We ran DFT (PBEsol) on Cs2CaSnO4 in P-1 (P-1 order) and found that its average electron effective mass is 0.35 mₑ.
We ran MVS on Ag2HgSiSeTe3 in Cm, no. 8 and found that its average electron effective mass is 0.17 mₑ.
When Sc2AsSb in P4/mmm is calculated with HSE06 hybrid DFT (remark: doubtful: it includes the strain energy of another functional's geometry), the relative energy vs. the P63/mmc polymorph is 59.48 meV atom⁻¹.
We ran SG4 on Zr3TaGa2 in P-3m1, no. 164 and found that its mean density of states in a window of roughly ±0.2 eV centred on E_F is 0.782 states/eV per atom.
When Zn2Al in Immm, no. 71 is calculated with PET-MAD-S 1.6 (machine-learned potential), the atomic volume is 15.0 Å³/atom.
When Ir3Ni3Ge2Si2 in Cm, no. 8 is calculated with PET-OMat-S (machine-learned potential) (remark: without LO-TO splitting), the highest Γ-point phonon frequency is 403 cm^-1.
When RuWMoO8 in Cm, no. 8 (-0.75% biaxial strain in the (100) plane) is calculated with DFT (PBEsol), the unit-cell parameter a is 20.31 Å, the b is 3.797 Å, the unit cell dimension c is 3.722 Å, the density is 5.888 g/cm^3, the average nearest-neighbor distance is 1.848 Å and the smallest first-neighbour distance of tungsten is 1.761 Å.
We ran DFT (PBEsol) on LaRhSi2 in Cmcm, no. 63 and found that its formation energy per atom is -0.99 eV atom⁻¹.
When MnFe3Pt12 in Im-3m is calculated with r2SCAN meta-GGA (remark: not the ground state), the net magnetization is 1.20 μB/atom.
When TaNb3AsP3 in Cm, no. 8 (at 15 GPa) is calculated with DFT-LDA, the calculated VBM–CBM gap is 0.00 eV.
As measured, PtBi2 (Pa-3) has a volume of 25.09 Å³/atom (diffraction). We ran TM on platinum dibismuthide (PtBi2) in C2/m, no. 12 and found that its atomic volume is 25.2 Å³/atom.
We ran MACE-MPA-0 (machine-learned potential) on Ta3Ir4Ti in P4/mmm, no. 123 and found that its polycrystalline shear modulus in the Voigt-Reuss-Hill approximation is 101.9 GPa, its VRH-averaged elastic modulus E is 271.6 GPa, its elastic modulus C11 is 440.7 GPa, its elastic modulus C12 is 173.2 GPa, its elastic modulus C13 is 187.2 GPa and its elastic modulus C33 is 449.8 GPa.
When LiIn7 in Fm-3m, no. 225 is calculated with r2SCAN meta-GGA, the atomic volume is 24.8 Å³/atom.
We ran DFT (PBEsol) on CaBiSe2Br in C2/m, no. 12 (+1.5% biaxial strain in the (001) plane) and found that its average electron effective mass is 0.26 mₑ.
When Pb5HgS3Te3 in P3m1, no. 156 is calculated with TM, the energy at which optical absorption first reaches 10 per micrometre is 1.013 eV, the R(589 nm) is 57.12 %, the index of refraction n for 589 nm light is 5.279, the optical constant k at λ = 589 nm is 3.134, the index of refraction n for 193 nm light is 1.235 and the optical constant k at λ = 193 nm is 1.844.
In the lab, unstrained C4H10N2O2 (Pnma) shows a volume of 10.03 Å³/atom (293 K, diffraction). We ran SevenNet-l3i5+D3(BJ) (machine-learned potential) on C4H10N2O2 in Pnma, no. 62 (+0.8% biaxial strain in the (100) plane) and found that its atomic volume is 9.7 Å³/atom.
We ran r2SCAN+D3(BJ) on C6H5FN2 in P-1, no. 2 (at 4 GPa) (remark: doubtful) and found that its harmonic average of the effective mass of holes over crystal directions is 4.152 mₑ.
We ran HSE06+D3(BJ) on Bi2In2Sb2S9 in C2/m, no. 12 and found that its calculated lowest direct band-gap energy E_dir is 1.206 eV.
We ran r2SCAN meta-GGA on Ni3AgIn5 in I-4m2, no. 119 and found that its formation energy per atom is -0.09 eV atom⁻¹.
We ran HSE03 on CsAu2Br3 in Cmcm and found that its calculated lowest direct band-gap energy E_dir is 2.420 eV.
When CsCuSe in Cmcm is calculated with DFT-LDA, the calculated lowest direct band-gap energy E_dir is 1.481 eV.
We ran r2SCAN+rVV10 on IrRu3 in Pm-3m and found that its mean density of states in a window of roughly ±0.2 eV centred on E_F is 0.877 states/eV per atom and its average v_F is 6.615 10⁵ m/s.
We ran BLYP on Ti5NbIr6 in Immm, no. 71 and found that its atomic volume is 15.8 Å³/atom.
We ran DFT (PBEsol) on Ca3Ni7SiGe in R3m, no. 160 and found that its atomic volume is 14.5 Å³/atom.
When Fe4PdMn4 in I4/mmm, no. 139 is calculated with SevenNet-l3i5 (machine-learned potential), the elastic modulus C44 is 120.2 GPa, the VRH Poisson's ratio is 0.297, the longitudinal wave velocity of the polycrystalline aggregate is 6.323 km s⁻¹, the shear sound speed (polycrystalline) is 3.400 km s⁻¹ and the Debye temperature from elastic constants is 504.4 K.
We ran r2SCAN meta-GGA on HfCoGa2 in Cmcm, no. 63 (+2% biaxial strain in the (100) plane) and found that its mean density of states in a window of roughly ±0.2 eV centred on E_F is 0.392 states/eV per atom and its avg. in-plane stress (+ = tension) is 4.159 GPa.
When NaLi2AcBi2 in P-3m1, no. 164 (on the lattice of NaLi2AcSb2) is calculated with B1WC, the calculated lowest direct band-gap energy E_dir is 1.470 eV.
When C6Cl4Te6Ru2 in C2/m, no. 12 (at 2 GPa) is calculated with r2SCAN+rVV10, the harmonic average of the effective mass of holes over crystal directions is 1.087 mₑ.
We ran DFT (PBEsol) on Sc2Zr6SO in Fm-3m and found that its atomic volume is 20.3 Å³/atom.
We ran rev-vdW-DF2 on B2PN in P-6m2 (Pmm2 order with 0% unlike pairs) and found that its atomic volume is 12.2 Å³/atom.
We ran DFT (PBEsol) on YTaGe in P4/nmm, no. 129 (remark: doubtful: the average over energy may be far from the value at the Fermi level itself, and can even change the other way) and found that its mean density of states in a window of roughly ±0.2 eV centred on E_F is 0.989 states/eV per atom.
We ran SevenNet-l3i5 (machine-learned potential) on Sr2RhZn in Amm2, no. 38 and found that its atomic volume is 28.0 Å³/atom.